First-principles data

Crystal  Space group  System  observed  Method  Result
C10H14O4Pt  P-1  external pressure of 3 GPa  -  HSE  calculated min. direct gap 3.375 eV
cyclododecasulfur (sulphur)  -  -  -  r2SCANh  calculated min. direct gap 3.221 eV
R-Nb2O5  C2/m  +1.5% biaxial strain in the (100) plane, other dimensions held  unstrained Nb2O5 (orthorhombic T-phase, Pbam): band gap = 3.42 eV (powder, UV-vis spectroscopy)  HSE  calculated min. direct gap 4.550 eV; hole eff. mass (directional harmonic avg.) 1.928 m_e
MgZn2O3  P3m1  uniaxial strain ε = -1.2% along [11-20]  MgZn2O3 (alloy, P63mc): band gap = 3.99 eV (film, optical transmission)  r2SCAN+D3(BJ)  calculated min. direct gap 1.691 eV
C9H6CrO3  P21/m  at 1 GPa  -  DD-RSH-CAM  calculated min. direct gap 6.026 eV
NaBa2O6At  Fm-3m  -3.6% uniaxial strain along [001]  -  HSE  calculated min. direct gap 2.928 eV; strain energy per atom 9.181 meV/atom; uniaxial stress (tension positive) -5.482 GPa
α-Si3N4  P31c  +5.4% shear strain between [0001] and [11-20]  unstrained Si3N4 (P31c): optical gap = 5.6 eV (powder, diffuse reflectance edge)  GLLB-SC  calculated min. direct gap 7.426 eV
C2H6Cl5SeTa  Cmc2_1  +3.38% [001]/[100] shear strain  -  DFT-LDA  calculated min. direct gap 2.080 eV